Task: estimate the HSE06@PBE result for LaSO (1 1 0) [#64] (8.0 Å slab).
Answer: theoretical band gap Eg 3.0 eV
As measured, LaSO (Cmce) has an optical gap of 2.56 eV (the onset of absorption within the sulphur pairs, at an unstated temperature, by diffuse reflectance, on a powder).

Q: What does HSEsol give for a sheet of 1T-SnSe2 [P-3m1] (3 layers)?
A: The theoretical band gap Eg is 1.2 eV.
Experimentally, bulk SnSe2 (P-3m1) has a band gap of 1.0 eV.

Task: estimate the PBE+D3 result for Sr2H3NO6 [P-62m].
Answer: theoretical band gap Eg 2.6 eV

Task: estimate the optB88-vdW result for C49 titanium disilicide (0 0 1) [#63] (5.3 Å slab).
Answer: theoretical band gap Eg 0.0 eV
In the lab, bulk TiSi2 (C49, Cmcm) shows a band gap of 0 eV (metallic, no gap).

Task: estimate the optB88-vdW result for hafnium germanate [#65].
Answer: theoretical band gap Eg 1.5 eV

Q: What does PBE give for magnesium orthostannate (0 1 0) [#55] (14.7 Å slab)?
A: The theoretical band gap Eg is 2.9 eV.

Q: What does RPBE give for YSc2InN4 [#119]?
A: The theoretical band gap Eg is 0.8 eV.

Q: What does HSE06@PBE give for In2Ga2AlP5 (0 1 0) [#8] (7.9 Å slab)?
A: The theoretical band gap Eg is 2.1 eV.

Q: What does PBEsol give for Mg2Zn2SiGeO8 [#44]?
A: The theoretical band gap Eg is 2.4 eV.

Task: estimate the PBE result for NbIn3N4 [#221].
Answer: theoretical band gap Eg 0.0 eV

Task: estimate the HSE06 result for α-cristobalite silica [#92].
Answer: theoretical band gap Eg 7.3 eV
As measured, SiO2 (quartz, P3121) has a band gap of 9.0 eV (approximate).

Task: estimate the GLLB-SC result for wurtzite zinc selenide (10-10) [#186] (14.0 Å slab).
Answer: theoretical band gap Eg 2.7 eV
In the lab, bulk ZnSe (wurtzite, P63mc) shows a band gap of 2.79 eV (0 K).

Task: estimate the PW91 result for GeSiN2O [#4].
Answer: theoretical band gap Eg 3.8 eV

Q: What does HSE06@PBE give for the (100) surface of Cd2MgSe3 [I-4m2] (6.4 Å film)?
A: The theoretical band gap Eg is 2.6 eV.

Task: estimate the PBE result for cesium hexachloroiridate(IV) [#225].
Answer: theoretical band gap Eg 0.0 eV

Task: estimate the PBEsol result for 3R-molybdenum disulfide [#160].
Answer: theoretical band gap Eg 0.7 eV